* BiRuO4 (P21/c): r²SCAN pressure derivative of the highest mode frequency 5.4 cm-1/GPa, mode gamma of the highest-energy phonon 1.05, minimum mode Grüneisen parameter γ_min (ω ≥ 50 cm-1) -0.27, K_0 140 GPa
* WAlB MAB phase: r²SCAN pressure derivative of the highest mode frequency 3.9 cm-1/GPa, mode gamma of the highest-energy phonon 1.26, minimum mode Grüneisen parameter γ_min (ω ≥ 50 cm-1) 1.22, K_0 243 GPa
* tetragonal ErTi₂Ga₄ (#139): r²SCAN pressure derivative of the highest mode frequency 5.1 cm-1/GPa, mode gamma of the highest-energy phonon 1.87, minimum mode Grüneisen parameter γ_min (ω ≥ 50 cm-1) 1.16, K_0 104 GPa
* orthorhombic YAu (#63): r²SCAN pressure derivative of the highest mode frequency 3.9 cm-1/GPa, mode gamma of the highest-energy phonon 2.20, minimum mode Grüneisen parameter γ_min (ω ≥ 50 cm-1) 1.3, K_0 88 GPa
* hexagonal Zr₅AgSn₃ (#193): r²SCAN pressure derivative of the highest mode frequency 3.3 cm-1/GPa, mode gamma of the highest-energy phonon 1.59, minimum mode Grüneisen parameter γ_min (ω ≥ 50 cm-1) 0.3, K_0 115 GPa
* orthorhombic La₃ZnO₆ (#36): r²SCAN pressure derivative of the highest mode frequency 3.5 cm-1/GPa, mode gamma of the highest-energy phonon 0.70, K_0 109 GPa
* cubic V₂₃C₆ (#225): r²SCAN pressure derivative of the highest mode frequency 4.4 cm-1/GPa, mode gamma of the highest-energy phonon 1.77, K_0 240 GPa
* ZrTaO4 (P21/c): r²SCAN pressure derivative of the highest mode frequency 5.6 cm-1/GPa, mode gamma of the highest-energy phonon 2.03, K_0 233 GPa
* η-TiNi3 (P63/mmc): r²SCAN pressure derivative of the highest mode frequency 3.1 cm-1/GPa, mode gamma of the highest-energy phonon 2.20, minimum mode Grüneisen parameter γ_min (ω ≥ 50 cm-1) 1.3, K_0 214 GPa
* chalcopyrite Ga₂AsP: r²SCAN pressure derivative of the highest mode frequency 6.3 cm-1/GPa, mode gamma of the highest-energy phonon 1.37, minimum mode Grüneisen parameter γ_min (ω ≥ 50 cm-1) -0.8, K_0 80 GPa
* tetragonal Cs₂MgH₄ (#139): r²SCAN pressure derivative of the highest mode frequency 41.4 cm-1/GPa, mode gamma of the highest-energy phonon 0.66, minimum mode Grüneisen parameter γ_min (ω ≥ 50 cm-1) 0.21, K_0 17 GPa
* sanmartinite (ZnWO₄): r²SCAN pressure derivative of the highest mode frequency 3.7 cm-1/GPa, mode gamma of the highest-energy phonon 0.66, minimum mode Grüneisen parameter γ_min (ω ≥ 50 cm-1) 0.26, K_0 158 GPa; vs observed: bulk modulus = 145 GPa (wolframite, powder, high-pressure x-ray diffraction)
* B20 MnGe: r²SCAN pressure derivative of the highest mode frequency 6.1 cm-1/GPa, mode gamma of the highest-energy phonon 1.75, minimum mode Grüneisen parameter γ_min (ω ≥ 50 cm-1) 1.75, K_0 77 GPa; vs observed: bulk modulus = 106 GPa (cubic B20, powder, neutron diffraction under pressure)
* monoclinic Ag₂Al₂SeS₃ (#5): r²SCAN pressure derivative of the highest mode frequency 9.1 cm-1/GPa, mode gamma of the highest-energy phonon 1.38, minimum mode Grüneisen parameter γ_min (ω ≥ 50 cm-1) 0.48, K_0 67 GPa
* tetragonal BaAg₂SiSe₄ (#121): r²SCAN+rVV10 pressure derivative of the highest mode frequency 6.2 cm-1/GPa, mode gamma of the highest-energy phonon 0.68, minimum mode Grüneisen parameter γ_min (ω ≥ 50 cm-1) 0.46, K_0 45 GPa
* hexagonal YNi₂Al₃ (#191): r²SCAN pressure derivative of the highest mode frequency 5.3 cm-1/GPa, mode gamma of the highest-energy phonon 1.78, minimum mode Grüneisen parameter γ_min (ω ≥ 50 cm-1) 0.6, K_0 123 GPa
* α-Ga₄GeO₈ (#12): r²SCAN pressure derivative of the highest mode frequency 5.1 cm-1/GPa, mode gamma of the highest-energy phonon 1.03, minimum mode Grüneisen parameter γ_min (ω ≥ 50 cm-1) -0.7, K_0 166 GPa
* Mn2Au (I4/mmm): r²SCAN pressure derivative of the highest mode frequency 3.1 cm-1/GPa, mode gamma of the highest-energy phonon 1.56, minimum mode Grüneisen parameter γ_min (ω ≥ 50 cm-1) 1.56, K_0 111 GPa
* HoCo3B2 (P6/mmm): r²SCAN pressure derivative of the highest mode frequency 5.6 cm-1/GPa, mode gamma of the highest-energy phonon 1.93, minimum mode Grüneisen parameter γ_min (ω ≥ 50 cm-1) 0.58, K_0 212 GPa
* rutile NiF₂ (#136): r²SCAN+U pressure derivative of the highest mode frequency 7.0 cm-1/GPa, mode gamma of the highest-energy phonon 1.62, minimum mode Grüneisen parameter γ_min (ω ≥ 50 cm-1) -15.3, K_0 125 GPa; vs observed: bulk modulus = 119 GPa
* tetragonal ZrVSi (#129): r²SCAN pressure derivative of the highest mode frequency 3.5 cm-1/GPa, mode gamma of the highest-energy phonon 1.42, K_0 153 GPa
* malayaite (CaSnSiO₅): r²SCAN pressure derivative of the highest mode frequency 5.8 cm-1/GPa, mode gamma of the highest-energy phonon 0.72, minimum mode Grüneisen parameter γ_min (ω ≥ 50 cm-1) -0.7, K_0 120 GPa
* monoclinic Cu₂MgSiTeSe₃ (#8): r²SCAN pressure derivative of the highest mode frequency 6.5 cm-1/GPa, mode gamma of the highest-energy phonon 1.02, minimum mode Grüneisen parameter γ_min (ω ≥ 50 cm-1) -2.1, K_0 62 GPa
* HfOS (P213): r²SCAN pressure derivative of the highest mode frequency 5.4 cm-1/GPa, mode gamma of the highest-energy phonon 1.37, minimum mode Grüneisen parameter γ_min (ω ≥ 50 cm-1) -0.05, K_0 151 GPa